Computed values

Task: estimate the r2SCAN+rVV10 result for La₃AsS₃ (No. 5).
Answer: E_f -2.35 eV/atom

Q: What does DD-r2SCANH with spin-orbit coupling give for PbFCl-type CaBrF (No. 129)?
A: The DD-r2SCANH minimum direct gap minus fundamental gap is 0.00 eV.

Q: What does r2SCAN+rVV10 give for Re₆Te₃Se₈ (No. 1)?
A: The magnetization M is 0.00 Bohr magnetons per atom.

Task: estimate the r2SCAN result for GdSI (No. 59).
Answer: r²SCAN-calculated μ_0M_s 0.00 T

Task: estimate the a learned potential, on a structure that the potential relaxed and DFT didn't result for Li₄Co₂O₅ (No. 11).
Answer: V_MLIP (MLIP-relaxed geometry, not DFT-relaxed) 7.80 Å3/atom, E_f (MLIP energy and geometry, not DFT-relaxed) -1.819 eV/atom and ΔE_MLIP vs. competing phases (MLIP-relaxed, not DFT-relaxed) 56 meV atom⁻¹

Q: What does PBE give for KTh₂Si₆ (No. 164)?
A: The ρ is 5.44 g cm⁻³, the cohesive energy is 4.89 eV/atom and the electronic DOS g(E_F) is 0.54 per eV per atom.

Task: estimate the VASP (PBEsol with hybrid band edges) result for Ge, doped with 10^19.63 cm⁻³ Ga, grown at 850 °C (remark: in holes, at the solubility limit).
Answer: log10 of the doping limit per cubic centimeter 20.63

Task: estimate the r2SCAN result for NaLuO₂ (No. 227).
Answer: shallow-donor binding energy in the hydrogenic effective-mass approximation 50.94 meV, effective Bohr radius of a hydrogenic donor 10.3 Å and static dielectric constant for point-charge screening 13.7

Task: estimate the r2SCAN result for alpha-SnS (No. 62).
Answer: calculated E_g 0.99 eV
Experiment gives SnS (Pnma) a band gap of 1.01 eV (powder, diffuse reflectance spectroscopy).

Task: estimate the r2SCAN result for LaPdAs (No. 194).
Answer: magnetization M 0.00 Bohr magnetons per atom

Q: What does r2SCAN+rVV10 give for Rb₂PtI₆ (No. 225)?
A: The magnetization M is 0.00 Bohr magnetons per atom.

Task: estimate the rev-vdW-DF2 result for Sr2GaSbO6 (I4/m).
Answer: E_f -2.37 eV/atom

Task: estimate the r2SCAN result for the (010) surface of marcasite-type RuP2 (Pnnm).
Answer: surface energy per unit area 1.72 J/m2

Task: estimate the r2SCAN result for Si: silicon with 2 B added and 4 Si removed, in charge state −1, structure c706d8.
Answer: energy change from the start -0.28 eV

Q: What does r2SCAN give for CaYGe₃ (No. 63)?
A: The ρ is 5.11 g cm⁻³, the cohesive energy is 4.19 eV/atom and the electronic DOS g(E_F) is 0.426 per eV per atom.

Q: What does PBEsol give for CaHPO₄ (No. 5)?
A: The ρ is 2.99 g cm⁻³.
Experiment gives CaHPO4 (monetite, P-1) a density of 2.929 g/cm³ (298 K).